Calculated properties

When the As_O defect (site 2 of 3) in orthorhombic Y4S3O4 (Amm2) (1 out of 12) is calculated with HSE (remark: doubtful), the theoretical maximum bandgap in the neighbourhood of the Fermi energy is 0.716 eV.

We ran HSE on tetragonal NaBTiO4 (I-4) and found that its theoretical maximum bandgap in the neighbourhood of the Fermi energy is 5.958 eV and its theoretical E_gap (HOMO-LUMO) is 5.958 eV.

We ran HSE on ZB InAs and found that its theoretical maximum bandgap in the neighbourhood of the Fermi energy is 0.509 eV and its theoretical E_gap (HOMO-LUMO) is 0.509 eV. Experiment gives InAs (F-43m) a band gap of 0.35 eV (cubic, 293 K).

When monoclinic zirconium sulfide ZrS3 (P2_1/m) is calculated with DD-RSH-CAM, the theoretical maximum bandgap in the neighbourhood of the Fermi energy is 2.186 eV and the theoretical E_gap (HOMO-LUMO) is 2.186 eV. Experimentally, it has a band gap of 2.0 eV (roughly, at an unstated temperature).